First-principles data

Q: What does DFT-r2SCAN give for Al6Co8NaSb2 in P4/mmm, #123?
A: The formation energy is -0.3 eV per atom.

Q: What does DFT-r2SCAN give for Al2Ca2O7Si in P2_1, #4?
A: The shear modulus is 55 GPa and the Young's modulus is 141 GPa.

Task: estimate the the study of adsorption in HSE06+D4 (starting from r2SCAN+rVV10's structures) result for the (011) surface of Rb3BAs2 in Immm (slab: large).
Answer: adsorption energy of H by HSE06+D4 1.07 eV

Task: estimate the DFT-r2SCAN result for Hf6N3Zn in P2_1/m, #11.
Answer: volume 15 Å³ per atom

Q: What does r2SCAN+rVV10 give for Ba2N2Nd in R-3m, #166 (remark: 4f moments left out)?
A: The net magnetic moment is 0.0 μB per atom.

Task: estimate the DFT-r2SCAN result for a (100)-oriented Se2SrZn surface in Pnma, #62.
Answer: surface energy 0.4 J/m²

Q: What does r2SCAN+rVV10 give for a neutral germanium vacancy defect in Ge2MgTe2 in P-3m1, #164?
A: The change of the net moment by a vacancy is 0.00 μB.

Task: estimate the DFT-r2SCAN result for Cs2F6GaIn in Fm-3m, #225.
Answer: density 4.95 g/cm³, energy above competing phases 34 meV/atom and cohesive energy 3.98 eV/atom

Q: What does DFT-r2SCAN give for PdTe3 in P-3m1, #164?
A: The formation energy is -0.2 eV per atom.

Q: What does r2SCAN+rVV10 give for Ba2LiMg4O24P4TlW2 in C2/m, #12?
A: The net magnetic moment is 0.0 μB per atom.

Q: What does DFT-HSE06 give for La2O6PdZn in P2_1/c, #14?
A: The formation energy is -2.2 eV per atom.

Q: What does DFT-r2SCAN give for a neutral gallium vacancy defect in GaLu2Pt in Fm-3m, #225?
A: The change of the net moment by a vacancy is 0.00 μB.

Task: estimate the DFT-r2SCAN result for Ba10O25V6 in P-6, #174.
Answer: formation energy -3.1 eV per atom

Task: estimate the DFT-r2SCAN result for the (111) surface of LaB6 in Pm-3m.
Answer: work function 3.8 eV
Experiment gives it a work function of 2.8 eV (single crystal, (111) face, 300 K, field-emission retarding potential).

Q: What does RPBE give for a (0001)-oriented C3Pt2Ti4 surface in P-3m1, #164 (slab: large)?
A: The adsorption energy of O by RPBE is 1.53 eV.

Task: estimate the r2SCAN+rVV10 result for O49Te24 in P1, #1.
Answer: formation energy -1.1 eV per atom

Q: What does r2SCAN+rVV10 give for CrTa2Re2O15 in P-1?
A: The energy above competing phases is 30 meV/atom.

Q: What does r2SCAN+D4 give for LiBiSeI2 in P3c1?
A: The net magnetic moment is 0.0 μB per atom.

Q: What does r2SCAN+rVV10 give for Na4Mg2Sn6B9N9Se10S6 in P-6m2?
A: The volume is 19 Å³ per atom.

Task: estimate the an optimally tuned hybrid (PBE-based) result for Ba4SrO5 in I4/m.
Answer: tuned share of exact exchange at short range 23.6 % and spread of the Wannier function that it's tuned on 1.70 Å²

Task: estimate the DFT-r2SCAN result for FePt7Ru8Sc15V in R3m, #160 (remark: the magnetic order is undecided).
Answer: largest atomic moment 2.24 μB, magnetisation 0.01 T and size of the spin polarisation at Fermi level 16 %

Task: estimate the DFT-r2SCAN result for a (110)-oriented La3Mo2N6 surface in I4/mmm, #139.
Answer: work function 4.1 eV

Task: estimate the r2SCAN+rVV10 result for a neutral copper vacancy defect in CuNa2Se4V in C2, #5.
Answer: change of the net moment by a vacancy 0.00 μB

Task: estimate the r2SCAN+rVV10 result for Ba2Ge4KLiTe in P-42m, #111.
Answer: shear modulus 13 GPa and Young's modulus 34 GPa